Benchmark for LaAgOS (P4/nmm)

Volume. Calculations give 19.03 Å³/atom with DFT-PBE, 18.75 Å³/atom with MACE-MPA-0 (machine-learned potential), 17.39 Å³/atom with DFT (LDA), 18.44 Å³/atom with PBE+D3(BJ), 18.83 Å³/atom with DFT-r2SCAN, 17.99 Å³/atom with DFT-PBEsol, 18.58 Å³/atom with r²SCAN+D4, 18.83 Å³/atom with r²SCANh, 18.84 Å³/atom with DFT-HSE06, 18.5 Å³/atom with r²SCAN+rVV10, 18.24 Å³/atom with AM05, 18.35 Å³/atom with PET-OMAD-S (machine-learned potential) and 18.73 Å³/atom with PET-MAD-S 1.6 (machine-learned potential). Experiment gives 18.53 Å³/atom (diffraction).

Lattice constant a. Calculations give 4.066 Å with DFT-r2SCAN, 4.09 Å with DFT-PBE and 4.033 Å with DFT-PBEsol. In the lab it is 4.05 Å (X-ray diffraction) and 4.067 Å (diffraction).

Density. Calculations give 6.432 g/cm³ with DFT-PBE, 6.59 g/cm³ with r²SCAN+D4, 6.5 g/cm³ with r²SCANh, 6.62 g/cm³ with r²SCAN+rVV10, 6.5 g/cm³ with DFT-r2SCAN, 6.5 g/cm³ with DFT-HSE06 and 6.795 g/cm³ with DFT-PBEsol. Measurements give 6.3 g/cm³ (directly measured, not from X-ray cell, measured density).